Crystal; Symmetry; System; Functional; Volume [Å³/atom]; experiment
C12H16CdN2S8; C2/m; -; r2SCAN+D3(BJ); 13.6; -
TaV3Cu4; Pmm2; -; PET-OMat-S (machine-learned potential); 13.4; -
ScO3; Cmcm; -; PBEsol; 9.7; -
Ta5Nb; P-3m1; -; SevenNet-l3i5 (machine-learned potential); 18.3; -
HfZr2CoNi2Al3; Amm2; +1% isotropic strain within the (001) plane; r2SCAN+SOC; 15.8; -
Cs4MgAs2; R-3m; -; r²SCAN; 49.2; -
HfMoN2; P-6m2; -; r²SCAN; 11.0; -
ZrSPo; Pnma; -; LDA; 25.9; -
ZnSnCl6; P312; -; r²SCAN; 22.5; -
Mn6SiGeC2; I-42m; +2% isotropic strain within the (001) plane; r²SCAN; 11.8; -
AsPTe3; C2/m; -; LDA; 26.1; -
Mg4SSe2Te; Ama2; -; BLYP; 28.5; -
Lu2NBi; P4/nmm; 4 GPa; SOGGA; 20.1; -
C16H6S6; C2/c; -; rVV10; 12.6; volume 12.73 Å³/atom (160 K, diffraction)
FeNb2S6; Cm; Cm ordered phase, 56% dissimilar pairs; r2SCAN+D3(BJ); 18.3; -
TiIrCuIn; F-43m; -0.8% biaxial strain in the (111) plane; PBEsol; 15.2; -
AuSnBi; I4mm; -; BEEF-vdW; 26.7; -
In3P2As; P-4m2; P-4m2 ordered phase, 44% dissimilar pairs; PET-OMAD-S (machine-learned potential); 26.3; -
SrCa5Pt3Li3; Cm; at 2 GPa; r²SCAN; 26.4; -
GeSn3TeSe3; Amm2; -; PET-MAD-S 1.6 (machine-learned potential); 28.0; -
V6SnSb; Pm-3; -; PBEsol; 14.6; -
TiTaV2C4; C2/m; -; PBEsol; 9.6; -
HfN; P-62m; +3% isotropic strain within the (0001) plane; SOGGA; 12.9; unstrained HfN (Fm-3m): volume 11.53 Å³/atom (diffraction)
PuRu3C; Pm-3m; -; LDA; 13.6; -